Computed values

| formula | space group | case | theory | result | measured |
|---|---|---|---|---|---|
| zinc-blende Si0.5Ge0.5 | F-43m | -1% biaxial strain in the (001) plane | BLYP | CBM effective mass 0.14 m_e | - |
| B4 MgSe | - | at 1.5 GPa | HSE06@PBE | calculated bandgap 3.7 eV | MgSe (zincblende, F-43m) at ambient pressure: band gap = 4.0 eV |
| zinc-blende GaP | F-43m | - | GW (G₀W₀@PBE) | calculated min. direct gap 2.778 eV | smallest direct gap = 2.78 eV (zincblende, 300 K, at zone centre) |
| RbO2 | I4/mmm | on the lattice of BaO2 | DFT-PBEsol | C44 -8.04 GPa | - |
| NaNCO | R3m | +2% biaxial strain in the (0001) plane | DFT-PBEsol | C13 17.62 GPa; C33 80.29 GPa; C44 1.90 GPa; strain energy 1.008 meV per atom; ⟨σ_∥⟩ (tension positive) 0.719 GPa; VRH Poisson's ratio 0.380 | - |
| Al2CuRu | P4/mmm | - | DFT-PBEsol | enthalpy of formation -0.5 eV atom⁻¹ | - |
| B2 AlRh | Pm-3m | at 3 GPa | PET-OMAD-S (machine-learned potential) | bulk modulus K 204 GPa | - |
| rock-salt ScSb | Fm-3m | +1% biaxial strain in the (110) plane | MACE-MPA-0 (machine-learned potential) | strain energy 2.013 meV per atom; ⟨σ_∥⟩ (tension positive) 1.240 GPa | - |
| LiF | Fm-3m | at 20 GPa | PBE0 | calculated min. direct gap 14.32 eV | LiF (Fm-3m) at ambient pressure: band gap = 13.7 eV (single crystal, direct) |
| L12 Ni3Si | - | at 1.5 GPa | DFT (r2SCAN) | average band velocity magnitude at E_F 1.722 10⁵ m/s; unscreened plasma energy averaged over polarisation directions 1.982 eV; ρ × λ (directional average) 22.63 10⁻¹⁶ Ω m² | - |
| wurtzite InN | P63mc | - | DFT-PBEsol | bulk modulus K 136 GPa | bulk modulus = 125 GPa (wurtzite, X-ray diffraction) |
| ZnBeSeTe | R3m | - | DFT-PBEsol | calculated min. direct gap 1.420 eV | - |
| ordered K0.5Li0.5Br | P4/mmm | - | PBE+D3 | V/N 30 Å³/atom | - |
| AlAu2Hf | Fm-3m | - | DFT-PBEsol | enthalpy of formation -0.6 eV atom⁻¹ | - |
| layered NbLiO2 | - | +1.5% biaxial strain in the (0001) plane, other dimensions held | LAK | calculated bandgap 1.8 eV | - |
| AgLaSb2 | P4/nmm | - | DFT-PBEsol | cell parameter a 4.377 angstrom; lattice parameter c 10.65 angstrom; mass per unit volume 7.981 g/cm³; average nearest-neighbor distance 3.004 angstrom | a = 4.39, c = 10.84 Å (tetragonal high-temperature phase) |
| Mo2RhAl5 | P4/mmm | - | DFT (r2SCAN) | DOS within ~0.2 eV of E_F 0.701 states/eV per atom; Voigt–Reuss–Hill shear modulus 71.84 GPa; Young's modulus E in the Hill approximation 188.2 GPa; C11 230.4 GPa; C12 160.2 GPa; C13 112.3 GPa | - |
| Al2LaCu3O6 | C2/m | - | SevenNet-l3i5 (machine-learned potential) | bulk modulus K 136 GPa | - |
| beta-cristobalite SiO2 | I-42d | - | DFT-PBEsol | CBM effective mass 0.55 m_e | SiO2 (amorphous): electron mass = 0.5 m_e (film, tunnelling effective mass, thermally grown thin oxide, Fowler-Nordheim tunnelling) |
| loellingite FeAs2 | - | - | DFT-PBEsol | bulk modulus K 160 GPa | - |
| Y2InN3 | P-3m1 | - | DFT-PBEsol | lowest optical phonon frequency at Γ (imaginary shown as negative) 94.95 cm-1; average high-frequency dielectric constant 9.130; polarization-averaged long-wavelength refractive index 3.022 | - |
| zinc-blende ZnS | F-43m | - | DFT-PBEsol | V/N 19 Å³/atom | volume = 19.84 Å³/atom (diffraction) |
| scheelite-type MoCaO4 | - | - | PET-OMAD-S (machine-learned potential) | Voigt–Reuss–Hill shear modulus 35.17 GPa; Young's modulus E in the Hill approximation 92.19 GPa; C11 140.9 GPa; C12 66.16 GPa; C13 49.28 GPa; C33 124.1 GPa | shear modulus = 39.9 GPa (powellite, single crystal, 298 K, isotropic average), Young's modulus = 103 GPa, C11 = 144 GPa (powellite, single crystal, 298 K), C12 = 66.4 GPa (tetragonal, single crystal, 298 K), C13 = 44.8 GPa (single crystal, 293 K), C33 = 126.5 GPa (single crystal) |
| MgZnO2 | Cm | - | DFT-PBEsol | bulk modulus K 133 GPa | - |